Computed values

BaCu₂Al (space group Pmmn) by HSE12 -> computed band gap 0.00 eV
Na₂YScSe₄ (space group P2/m), neutral Y on the Na site (site 1 of 2), 32-atom cell by HSE06+SOC (remark: doubtful: the run may have ended in a false, metastable or unconverged electronic or spin state) -> computed widest gap near the Fermi level 1.749 eV, computed gap between filled and empty levels 0.000 eV
Mg₂Au₂Ag (space group P4/mbm), (100) surface, 11.2 Å film by DFT-PBEsol -> surface energy 1.20 J/m²
BeCd₃Te₄ (space group I4̄2m), substitutional Au impurity at the Cd site (site 1 of 2), 1 in 15 by MS2 (remark: doubtful) -> net spin moment of the cell 0.287 μB, largest spin moment on one atom 0.049 μB
InAl₅As₃Sb₃ (space group P3m1), substitutional Ge impurity at the Sb site (site 3 of 3), 1 in 9 by DFT (LDA) -> computed gap between filled and empty levels 0.000 eV
Sr₂Pt₃AgSn₄ (space group P4̄m2), neutral Sn vacancy (site 3 of 3), 30-atom cell by HISS -> density of states within about 0.4 eV of the Fermi level 0.360 states/eV per atom
Ba2LaRuO6 (space group P-1) by DFT-HSE06 (remark: not the ground state) -> computed widest gap near the Fermi level 2.205 eV, computed gap between filled and empty levels 2.205 eV, largest spin moment on one atom 1.885 μB [lab value: ordered moment = 1.96 μB (powder, for Ru, neutron diffraction)]
Ti₃Pd₇ (space group C2/m) by r2SCAN+SOC -> density of states within about 0.2 eV of the Fermi level 0.672 states/eV per atom
As2SeSBr2 (space group Pm) by HSE06+D3 -> volume 26.7 Å³ per atom
SrAg₃Ga (space group I4mm), (100) surface, 4.7 Å film by HISS -> work function 3.39 eV
La₂RuZn₃ (space group R3̄m), neutral Zn on the La site, 24-atom cell, from the pure elements by DFT-r2SCAN -> defect formation energy 0.60 eV
gallium diiodide (space group C2), (100) surface, 8.2 Å film by DFT-r2SCAN -> surface energy 0.05 J/m²
SrSiO3 (space group Pna21) by DFT-PBEsol (remark: without LO-TO splitting) -> top optical phonon 1031 cm⁻¹
Sc₅Ti₃N₈ (space group R3̄m), substitutional Ta impurity at the Sc site (site 3 of 3), 1 in 10 by DFT-PBEsol -> density of states within about 0.4 eV of the Fermi level 0.281 states/eV per atom
dizirconium silicide (space group I4/mmm), (100) surface, 5.8 Å film by DFT-r2SCAN -> surface energy 1.90 J/m²
divanadium phosphide (space group Pnma), substitutional Mo impurity at the vanadium site (13-fold site), 1 in 16 by PET-MAD-S 1.6 (machine-learned potential) -> substitution energy 0.62 eV
Ruddlesden–Popper Ba₃Sn₂O₇, substitutional In impurity at the Sn site, 1 in 4 by r2SCAN+rVV10 (remark: doubtful: it includes the strain energy of another functional's geometry) -> substitution energy 2.41 eV
Ga₇N₃Sb₄ (space group R3) by DFT-HSE06 -> density 6.190 g/cm³, mean distance to the nearest neighbour 2.218 Å, lattice constant a 10.03 Å, lattice constant c 9.396 Å, mean distance from Sb to its 4 nearest neighbours 2.620 Å
KRb₃Cu₂Au₂Cl₄Br₈ (space group P4̄m2) by DFT-PBEsol (remark: doubtful: the cell and its end members may not have kept one structure) -> energy of mixing from Rb2CuAuCl2Br4 and K2CuAuCl2Br4 in the I4/mmm structure 0.014 meV/atom
MgRh6SiAs3 (space group P-6m2), neutral Mg-on-As antisite, 33-atom cell, from the pure elements by DFT-PBEsol -> defect formation energy 1.13 eV
V₃Ni (space group Pm3̄n) by HISS -> density of states within about 0.4 eV of the Fermi level 0.788 states/eV per atom
Sc6Sb2As3Te (space group C2/m), neutral Sb vacancy, 36-atom cell, from the pure elements by DFT-HSE06 (remark: doubtful: it includes the strain energy of another functional's geometry) -> defect formation energy 3.08 eV
Cd₈TeSe₄S₃ (space group P3m1) by DFT-PBEsol -> hole mass (harmonic mean over directions) 0.207 m_e, energy of mixing from Cd2SeS and Cd2TeSe in the P3m1 structure 1.939 meV/atom
Ti₄GaC₃ MAX phase, substitutional Nb impurity at the Ti site (3-fold site), 12.5% Nb by DFT-r2SCAN -> density of states within about 0.4 eV of the Fermi level 0.276 states/eV per atom
HfZrAg2 (space group P4mm) by DFT-HSE06 -> density of states within about 0.4 eV of the Fermi level 0.437 states/eV per atom, shear modulus (Hill average) 54.73 GPa, Young's modulus (Hill average) 141.8 GPa, elastic constant C11 164.8 GPa, elastic constant C12 92.25 GPa, elastic constant C13 94.93 GPa
ordered CdS₀.₅Te₀.₅ (space group I4̄2d) by DFT-PBEsol -> elastic constant C44 22.97 GPa, Poisson's ratio (Hill average) 0.360, longitudinal speed of sound in a polycrystal 3.605 km/s, transverse speed of sound in a polycrystal 1.685 km/s, elastic Debye temperature 183.6 K
Ca3Ga4Si2, (110) film, about 8 Å thick (on the ordered crystal's own axes), with Y for the outermost Ca by DFT-HSE06 (remark: doubtful: this k-mesh is coarse for a metal) -> work function 4.29 eV
digallium pentatelluride (space group I4/m), substitutional Mg impurity at the Te site (4-fold site), 1 in 40 by DFT-PBEsol -> computed widest gap near the Fermi level 0.770 eV, computed gap between filled and empty levels 0.770 eV [lab value: Ga2Te5 (I4/m): smallest direct gap = 1.36 eV (film, optical absorption corrected for scattering)]
Ta15Sc2Nb13C15 (space group Cm), far pair by HISS -> density of states within about 0.4 eV of the Fermi level 0.251 states/eV per atom
MgRhF₆ (space group R3̄), substitutional Bi impurity at the Rh site, 1 in 4 by r2SCAN+D3(BJ) (remark: doubtful: the cell isn't fully relaxed) -> net spin moment of the cell 4 μB, largest spin moment on one atom 0.640 μB
ScAg₃As₂O₈ (space group C2/m) by DFT-PBEsol -> bulk modulus 103 GPa
γ-indium monoselenide, substitutional Pt impurity at the In site (site 2 of 2), 1 in 14 by DSH (remark: doubtful) -> computed widest gap near the Fermi level 1.286 eV, computed gap between filled and empty levels 1.286 eV [lab value: undoped InSe (rhombohedral, R3m): band gap = 1.32 eV (indirect)]